First-principles data

tetragonal Hg2Sn2S3Te (space group P4mm) / DFT (LDA) / reflectance at 589 nm: 51.39 % / refractive index at 589 nm: 4.112 / extinction coefficient at 589 nm: 2.776 / refractive index at 193 nm: 1.278 / extinction coefficient at 193 nm: 1.617
tetragonal strontium orthoplumbate (space group I4/mmm) / hybrid DFT (HSE06) / calculated smallest direct gap: 3.111 eV; vs experimental value: Sr2PbO4 (orthorhombic Pbam): band gap = 1.75 eV (powder, 300 K, UV-Vis diffuse reflectance)